First-principles data

formula; space group; theory; calculated E_gap [eV]; measured
2H-WSSe; P63mc; PBE0@PBE; 2.03; WSSe (P3m1): optical gap 1.84 eV (film, 1 layer, photoluminescence band centre)
tetragonal Li2MgBi; P4/mmm; RPBE; 0.00; -